When Ni4FeNd (P-6m2, no. 187) (-2.4% [0001] uniaxial strain) is calculated with PBEsol, the lattice parameter along the a axis is 4.937 angstrom, the cell parameter along the c axis is 3.802 angstrom, the volumetric mass density is 8.997 g cm⁻³, the mean nearest-neighbor separation is 2.455 angstrom, the smallest first-neighbour distance of iron is 2.377 angstrom and the longest Fe–X distance (X = first-shell neighbor) is 2.377 angstrom.
When CdCr10CaBa2 (Immm, no. 71) is calculated with PBE, the lattice parameter along the a axis is 4.005 angstrom, the lattice constant b is 11.19 angstrom and the cell parameter along the c axis is 13.35 angstrom.
We ran PBEsol on Hf3Ti2NbN6 (Amm2) and found that its lattice parameter along the a axis is 4.406 angstrom, its lattice constant b is 4.407 angstrom, its cell parameter along the c axis is 13.23 angstrom, its volumetric mass density is 10.45 g cm⁻³, its mean nearest-neighbor separation is 2.146 angstrom and its smallest first-neighbour distance of titanium is 2.140 angstrom.
We ran PBE on Ga6PAs5 (Cm) (-1.5% biaxial strain in the (001) plane) and found that its lattice parameter along the a axis is 6.882 angstrom, its lattice constant b is 11.92 angstrom, its cell parameter along the c axis is 7.015 angstrom, its volumetric mass density is 5.030 g cm⁻³, its mean nearest-neighbor separation is 2.425 angstrom and its smallest first-neighbour distance of gallium is 2.380 angstrom.
When NbTa6C7 (Immm, no. 71) (ε_biax = +2% in the (010) plane) is calculated with r2SCAN, the lattice parameter along the a axis is 3.217 angstrom, the lattice constant b is 4.442 angstrom, the cell parameter along the c axis is 22.54 angstrom, the volumetric mass density is 13.02 g cm⁻³, the mean nearest-neighbor separation is 2.221 angstrom and the smallest first-neighbour distance of tantalum is 2.221 angstrom.
We ran PBEsol on Ca2AgGe (Amm2) and found that its lattice parameter along the a axis is 4.569 angstrom, its lattice constant b is 3.875 angstrom, its cell parameter along the c axis is 11.20 angstrom, its volumetric mass density is 4.364 g cm⁻³ and its mean nearest-neighbor separation is 2.922 angstrom.
When ordered Hf0.5Zr0.5O2 (P-4m2, no. 115) (ε_biax = -0.8% in the (110) plane) is calculated with PBEsol, the lattice parameter along the a axis is 3.561 angstrom, the cell parameter along the c axis is 5.113 angstrom, the volumetric mass density is 8.549 g cm⁻³, the mean nearest-neighbor separation is 2.068 angstrom, the smallest first-neighbour distance of hafnium is 2.062 angstrom and the longest Hf–X distance (X = first-shell neighbor) is 2.062 angstrom.
We ran rev-vdW-DF2 on h-boron nitride (ε_biax = +3% in the (0001) plane) and found that its lattice parameter along the a axis is 2.585 angstrom, its cell parameter along the c axis is 6.578 angstrom, its volumetric mass density is 2.165 g cm⁻³, its mean nearest-neighbor separation is 1.493 angstrom, its smallest first-neighbour distance of boron is 1.493 angstrom and its longest B–X distance (X = first-shell neighbor) is 1.493 angstrom. As measured, unstrained BN (hexagonal (B12), P63/mmc) has a = 2.51, c = 6.7 Å. As measured, unstrained BN (hexagonal, P63/mmc) has a density of 2.3 g/cm³.
We ran PBE on T′-phase praseodymium cuprate and found that its lattice parameter along the a axis is 3.970 angstrom, its cell parameter along the c axis is 11.93 angstrom, its volumetric mass density is 7.231 g cm⁻³, its mean nearest-neighbor separation is 2.189 angstrom, its smallest first-neighbour distance of copper is 1.985 angstrom and its longest Cu–X distance (X = first-shell neighbor) is 1.985 angstrom. Experimentally, it has a = 3.96, c = 12.236 Å (298 K, X-ray powder diffraction).
We ran PBEsol on mercury sulfide (HgS) (P63mc, no. 186) (-2% [11-20] uniaxial strain) and found that its lattice parameter along the a axis is 4.173 angstrom, its cell parameter along the c axis is 34.13 angstrom, its volumetric mass density is 7.624 g cm⁻³, its mean nearest-neighbor separation is 2.540 angstrom, its smallest first-neighbour distance of mercury is 2.538 angstrom and its longest Hg–X distance (X = first-shell neighbor) is 2.549 angstrom. Measurements on unstrained HgS (cinnabar, P3121) find a density of 8.18 g/cm³ (typical value for natural mineral).
When ordered NiGe0.5Si0.5 (Pmc21, no. 26) (ε_biax = -1% in the (010) plane) is calculated with PBE, the lattice parameter along the a axis is 3.376 angstrom, the lattice constant b is 5.805 angstrom, the cell parameter along the c axis is 5.246 angstrom, the volumetric mass density is 7.046 g cm⁻³, the mean nearest-neighbor separation is 2.312 angstrom and the smallest first-neighbour distance of silicon is 2.284 angstrom.
When a sheet of ZrSnS4 is calculated with PBEsol, the lattice parameter along the a axis is 3.630 angstrom, the lattice constant b is 6.377 angstrom, the mean nearest-neighbor separation is 2.547 angstrom, the vertical distance between the top and bottom atoms is 2.931 angstrom, the smallest first-neighbour distance of zirconium is 2.545 angstrom and the longest Zr–X distance (X = first-shell neighbor) is 2.607 angstrom.
We ran PBE on MgZn3O4 (P3m1) (-1.5% biaxial strain in the (10-10) plane) and found that its lattice parameter along the a axis is 3.319 angstrom, its cell parameter along the c axis is 20.73 angstrom, its volumetric mass density is 4.853 g cm⁻³, its mean nearest-neighbor separation is 1.990 angstrom, its smallest first-neighbour distance of oxygen is 1.976 angstrom and its longest O–X distance (X = first-shell neighbor) is 2.009 angstrom.
When ordered Zn0.5Hg0.5S (P-4m2, no. 115) is calculated with PBEsol, the lattice parameter along the a axis is 3.941 angstrom, the cell parameter along the c axis is 5.689 angstrom, the volumetric mass density is 6.205 g cm⁻³, the mean nearest-neighbor separation is 2.385 angstrom, the smallest first-neighbour distance of sulfur is 2.336 angstrom and the longest S–X distance (X = first-shell neighbor) is 2.531 angstrom.
We ran PBE+D3(BJ) on WTaS2Se2 (P3m1, no. 156) (ε_biax = -2.4% in the (0001) plane) and found that its lattice parameter along the a axis is 3.211 angstrom, its cell parameter along the c axis is 12.44 angstrom, its volumetric mass density is 8.776 g cm⁻³, its mean nearest-neighbor separation is 2.465 angstrom, its smallest first-neighbour distance of sulfur is 2.409 angstrom and its longest S–X distance (X = first-shell neighbor) is 2.435 angstrom.
We ran PBEsol on Mn2OSe (P-4m2, no. 115) (ε_biax = +2% in the (001) plane) and found that its lattice parameter along the a axis is 3.724 angstrom, its cell parameter along the c axis is 4.569 angstrom, its volumetric mass density is 5.369 g cm⁻³, its mean nearest-neighbor separation is 2.097 angstrom, its smallest first-neighbour distance of selenium is 2.486 angstrom and its longest Se–X distance (X = first-shell neighbor) is 2.486 angstrom.
When MnGaAgO4 (Cmcm, no. 63) is calculated with PBE+U, the lattice parameter along the a axis is 5.747 angstrom, the lattice constant b is 8.620 angstrom and the cell parameter along the c axis is 6.879 angstrom.
We ran rVV10 on hexagonal GST-147 (ε_biax = -1.6% in the (0001) plane) and found that its lattice parameter along the a axis is 4.308 angstrom, its cell parameter along the c axis is 24.36 angstrom, its volumetric mass density is 6.163 g cm⁻³, its mean nearest-neighbor separation is 3.055 angstrom, its smallest first-neighbour distance of antimony is 3.039 angstrom and its longest Sb–X distance (X = first-shell neighbor) is 3.235 angstrom. Experimentally, unstrained GeSb4Te7 (hexagonal, P-3m1) has a = 4.21, c = 23.65 Å. Experimentally, unstrained GeSb4Te7 (trigonal, P-3m1) has a density of 6.503 g/cm³ (calculated from lattice parameters).
We ran PBE on Fe20V3Y3Sm3 (R3m, no. 160) and found that its lattice parameter along the a axis is 8.523 angstrom and its cell parameter along the c axis is 20.96 angstrom.
When Al8Cu2PtRu (C222, no. 21) (ε_biax = -2.25% in the (001) plane) is calculated with r2SCAN, the lattice parameter along the a axis is 4.892 angstrom, the lattice constant b is 8.302 angstrom, the cell parameter along the c axis is 8.702 angstrom, the volumetric mass density is 6.006 g cm⁻³, the mean nearest-neighbor separation is 2.512 angstrom and the smallest first-neighbour distance of aluminum is 2.532 angstrom.
When MoSiC2 (P3m1, no. 156) is calculated with PBEsol, the lattice parameter along the a axis is 3.100 angstrom, the cell parameter along the c axis is 10.98 angstrom, the volumetric mass density is 5.382 g cm⁻³ and the mean nearest-neighbor separation is 1.927 angstrom.
We ran PBE on ordered Si0.5Ge0.5O2 (P21, no. 4) (ε_biax = +3% in the (001) plane) and found that its lattice parameter along the a axis is 5.192 angstrom, its lattice constant b is 8.792 angstrom, its cell parameter along the c axis is 5.138 angstrom, its volumetric mass density is 2.702 g cm⁻³, its mean nearest-neighbor separation is 1.649 angstrom and its smallest first-neighbour distance of silicon is 1.618 angstrom.
When PdAuAg6 (P4/mmm) (-1% uniaxial strain along [001]) is calculated with r2SCAN, the lattice parameter along the a axis is 4.099 angstrom, the cell parameter along the c axis is 8.076 angstrom, the volumetric mass density is 11.63 g cm⁻³, the mean nearest-neighbor separation is 2.866 angstrom, the smallest first-neighbour distance of gold is 2.898 angstrom and the longest Au–X distance (X = first-shell neighbor) is 2.899 angstrom.
We ran PBEsol on ordered Cd0.5Zn0.5O (P-4m2, no. 115) and found that its lattice parameter along the a axis is 3.366 angstrom, its cell parameter along the c axis is 4.906 angstrom, its volumetric mass density is 6.268 g cm⁻³, its mean nearest-neighbor separation is 2.036 angstrom, its smallest first-neighbour distance of oxygen is 1.985 angstrom and its longest O–X distance (X = first-shell neighbor) is 2.189 angstrom.